crystal; symmetry; case; method; remark; result; measured
NbMoSi; Pnma; -; r2SCAN; -; density of states N(E) averaged over approximately E_F ± 0.4 eV 0.640 states/eV per atom; -
TaSn4S6Se4; P3m1; -; rVV10; -; "density of states N(E) averaged over approximately E_F ± 0.4 eV 0.225 states/eV per atom; G_VRH 20.49 GPa; VRH-averaged elastic modulus E 51.96 GPa; C11 111.6 GPa; C12 33.40 GPa; C13 16.06 GPa"; -
SiGe10C3; Imm2; -; BEEF-vdW; doubtful; density of states N(E) averaged over approximately E_F ± 0.4 eV 0.147 states/eV per atom; -
LaCuSb; P6_3/mmc; -; HSE06; -; density of states N(E) averaged over approximately E_F ± 0.4 eV 0.119 states/eV per atom; -
Fe7InCN; F-43m; -; r2SCAN; -; "density of states N(E) averaged over approximately E_F ± 0.4 eV 0.707 states/eV per atom; spin polarization near the Fermi level -56.77 %; largest atomic spin magnetic moment 3.155 μB"; -
PbAs; C2/m; -; LDA; -; density of states N(E) averaged over approximately E_F ± 0.4 eV 0.242 states/eV per atom; -
VIrGe; P-42m; -; optB86b-vdW; -; density of states N(E) averaged over approximately E_F ± 0.4 eV 0.457 states/eV per atom; -
YLuZr6Cu4; I4mm; -; r2SCAN; -; density of states N(E) averaged over approximately E_F ± 0.4 eV 0.862 states/eV per atom; -
W7Co6; R-3m; biaxially strained by -1.2% in the (10-10) plane; HSE06; -; density of states N(E) averaged over approximately E_F ± 0.4 eV 0.490 states/eV per atom; -
ordered TaPtSe2.5Te1.5; P3m1; -; r2SCAN+rVV10; -; "density of states N(E) averaged over approximately E_F ± 0.4 eV 0.398 states/eV per atom; G_VRH 23.28 GPa; VRH-averaged elastic modulus E 58.07 GPa; C11 128.4 GPa; C12 36.26 GPa; C13 19.40 GPa"; -
Hf3GeSn2; P3m1; -; HSE06; -; density of states N(E) averaged over approximately E_F ± 0.4 eV 0.616 states/eV per atom; -
C8H8Sb2Se2; C2/c; pressurized to 3 GPa; r2SCAN+D3(BJ); -; density of states N(E) averaged over approximately E_F ± 0.4 eV 0.156 states/eV per atom; -
Sc6AsP2Sb3; C2/m; -1.5% biaxial strain in the (010) plane, other dimensions held; r2SCAN; -; "density of states N(E) averaged over approximately E_F ± 0.4 eV 0.193 states/eV per atom; ΔE vs. the undeformed cell 6.569 meV atom⁻¹; average in-plane stress (tensile positive) -3.234 GPa"; -
CoSnF6; I4/m; spin-polarized, FM; PBEsol; doubtful: the run may have ended in a false, metastable or unconverged electronic or spin state; "density of states N(E) averaged over approximately E_F ± 0.4 eV 0.523 states/eV per atom; spin polarization near the Fermi level -99.99 %"; -
As2Ge3S3Te3; R3m; -; HSE06; -; density of states N(E) averaged over approximately E_F ± 0.4 eV 0.161 states/eV per atom; -
AlB2-type chromium diboride; -; uniaxial strain ∥ [0001]: -0.5%; LAK; -; "density of states N(E) averaged over approximately E_F ± 0.4 eV 0.439 states/eV per atom; largest atomic spin magnetic moment 2.217 μB"; unstrained CrB2 (hexagonal C32 (AlB2-type), P6/mmm): ordered moment = 0.5 μB (single crystal, for Cr, neutron scattering)
InC4Se2F2; P-1; -; vdW-DF-C09; -; density of states N(E) averaged over approximately E_F ± 0.4 eV 0.106 states/eV per atom; -
Hf3TaS2Te5Se; Pm; -; HSE06+D3(BJ); -; density of states N(E) averaged over approximately E_F ± 0.4 eV 0.289 states/eV per atom; -
ZnAuAg3; Cm; ordered, space group Cm, 100% unlike pairs; N12; -; density of states N(E) averaged over approximately E_F ± 0.4 eV 0.265 states/eV per atom; -
InAs; Cmcm; -; LAK; -; density of states N(E) averaged over approximately E_F ± 0.4 eV 0.343 states/eV per atom; -
NbSn4; I-42m; -; r2SCAN; -; density of states N(E) averaged over approximately E_F ± 0.4 eV 0.496 states/eV per atom; -
Ti3NbMn4; Fmmm; -; HSE06; -; density of states N(E) averaged over approximately E_F ± 0.4 eV 0.910 states/eV per atom; -
PtPdNiSi3; Pm; -; HSE06; -; density of states N(E) averaged over approximately E_F ± 0.4 eV 0.214 states/eV per atom; -
Ca7Bi3O2; I4/mmm; +2.4% biaxial strain in the (001) plane, other dimensions held; LDA; -; density of states N(E) averaged over approximately E_F ± 0.4 eV 0.494 states/eV per atom; -